First-principles data

Hf2Zr3Ir3H (hafnium zirconium iridium hydride) in P6_3/mcm by DFT-r2SCAN => average volume per atom 17.2 Å^3/atom
KLiO in P63/mmc by DFT-r2SCAN => mass density 2.51 g cm⁻³, E_hull (compound itself excluded from the hull) 84 meV/atom, cohesive energy (E_coh) 3.25 eV atom⁻¹
IrSbAs in P2_1/c by DFT-r2SCAN => mass density 10.81 g cm⁻³, E_hull (compound itself excluded from the hull) -30 meV/atom, cohesive energy (E_coh) 4.70 eV atom⁻¹; vs lab value: density = 11.04 g/cm³ (arsenopyrite, 298 K)
MgRhH (magnesium rhodium hydride) in I4/mmm by r²SCAN+rVV10, from the Fermi surface => average unscreened plasma frequency 3.85 eV
ThSnI6 (thorium tin iodide) in P-31c by DFT-HSE06 => calculated lowest direct bandgap 2.64 eV
TaRuSi (tantalum ruthenium silicide) in Pnma by DFT-r2SCAN => average volume per atom 14.6 Å^3/atom
NaZnP in P4/nmm by DFT-HSE06 => calculated band gap 1.79 eV
Co2NiTeO6 in R-3 by PET-OMat, quasi-harmonic to first order, on a structure that the potential relaxed and DFT didn't => thermal expansion coefficient along the c axis at 300 K from a machine-learned potential 7.0 ppm/K
AgI (silver(I) iodide) in P3m1 by DFT-HSE06 => calculated lowest direct bandgap 2.63 eV; vs lab value: AgI (P63mc): band gap = 2.8 eV
PrPd5Al2 in I4/mmm by DFT-r2SCAN => mass density 9.22 g cm⁻³, E_hull (compound itself excluded from the hull) -25 meV/atom, total density of states (TDOS) at EF 0.26 per eV per atom
NaAuTe (sodium gold telluride) in P2_1/m by HSE06 with spin-orbit coupling => difference between the direct and fundamental band gaps (HSE06+SOC) 0.26 eV, SOC-induced band gap narrowing (HSE06) 0.08 eV
La3LuSe6 (lanthanum lutetium selenide) in Pnnm by r²SCAN+rVV10 => wavenumber of the lowest optical phonon at the Γ point 34 1/cm, highest phonon frequency at Γ with the non-analytical term correction 238 1/cm
Ra2Nb2O7 in Cmc21 by DFT-r2SCAN => mass density 7.06 g cm⁻³, cohesive energy (E_coh) 6.34 eV atom⁻¹
RbPdH2 (rubidium palladium hydride) in P4/mmm by DFT-r2SCAN => mass density 5.22 g cm⁻³, E_hull (compound itself excluded from the hull) 69 meV/atom, cohesive energy (E_coh) 2.62 eV atom⁻¹, total density of states (TDOS) at EF 0.11 per eV per atom
Rb2SiTe3 in P-1 by r²SCAN+rVV10 => dn_avg/dP 84.09 10⁻³ per GPa, maximum stress-optic constant C 102.09 per TPa, maximum M2 (longitudinal acoustic mode) 290.27 10⁻¹⁵ s³/kg, largest Brillouin scattering figure of merit n⁷p²/ρv 1827 10⁻⁹ m² s/kg
SrCd7P (strontium cadmium phosphide) in I4mm by DFT-r2SCAN => magnetic moment 0.00 μ_B/atom
Ba-Hg-In compound BaHgIn3 in I4mm by r²SCAN+rVV10 => mass density 7.88 g cm⁻³, E_hull (compound itself excluded from the hull) -10 meV/atom, cohesive energy (E_coh) 2.70 eV atom⁻¹, total density of states (TDOS) at EF 0.37 per eV per atom
NSF3 in P6_3mc by r²SCAN+D4 => ΔEf -0.92 eV atom⁻¹
IrSb2 in P21/c, temperature: 300 by DFT-r2SCAN => largest principal value of the r2SCAN BTE lattice thermal conductivity tensor at 300 K 16.96 W/m-K, smallest principal value of the lattice thermal conductivity tensor at 300 K calculated with the r²SCAN functional 9.93 W/m-K, r2SCAN anisotropy ratio (max/min) of the lattice thermal conductivity κL at 300 K 1.7, isotopically pure average lattice thermal conductivity at 300 K (r2SCAN, BTE) 14.24 W/m-K, average frequency-normalised phonon broadening at 300 K at the r2SCAN level 0.3 %, proportion of κL due to wave-like phonon tunnelling at 300 K (Boltzmann equation, r2SCAN) 1 %
SrPd2Ge2 (strontium palladium germanide) in I4/mmm by DFT-r2SCAN => average interband ε2 from 800 to 2500 nm 19.0, average 700–1350 nm optical absorption per particle volume for a small spherical nanoparticle in water 8.5 μm² per μm³, average 400–700 nm optical absorption per particle volume for a small spherical nanoparticle in water 27.7 μm² per μm³
CaAuBi in P-62m by DFT-r2SCAN => magnetic moment 0.00 μ_B/atom
BaThF6 (barium thorium fluoride) in Pm-3 by r²SCAN, of the electrons alone, at long wavelengths => index of refraction (n) 1.750, linear birefringence 0.000
Rb2W3O12Te in P31c by DFT-r2SCAN => ΔEf -2.17 eV atom⁻¹
RbI2 (rubidium iodide) in P-1 by DFT-r2SCAN (remark: or more) => maximum directional electron effective mass 50 m0, effective hole mass mh* along the direction of largest mass 50 m0